First-principles data

Task: estimate the r²SCAN result for Pt8Sr2As (Amm2).
Answer: cell volume per atom 19.0 A^3/atom

Task: estimate the r2SCAN+U result for CuCd2(PO4)2 (P21/c).
Answer: cell volume per atom 12.0 A^3/atom
When CuCd2(PO4)2 (P-1) is measured, the volume is 12.51 Å³/atom (295 K, diffraction).